Na3CuCl4 (space group I-42m) by DFT-r2SCAN -> static dielectric constant 4
RbSbTe2 (space group No. 160) by DFT-PBEsol (remark: doubtful) -> static dielectric constant 34
ordered AgAlSeTe0.5S0.5 (space group No. 1), at 4 GPa by DFT-r2SCAN -> static dielectric constant 9
Sc3LuS4F4 (space group No. 107), +0.75% biaxial strain in the (110) plane by DFT-PBEsol (remark: doubtful) -> static dielectric constant 22
AlGaMgSeS2Te (space group No. 1), +1.6% biaxial strain in the (001) plane, other dimensions held by DFT-PBEsol -> static dielectric constant 9
cubic perovskite rubidium tantalate by DFT (LDA) -> static dielectric constant 377; vs lab value: static permittivity = 1500 (300 K, LCR meter)
NaGeP (space group No. 160) by N12 -> static dielectric constant 14
TiIn2CaO6 (space group No. 146) by DFT-r2SCAN -> static dielectric constant 17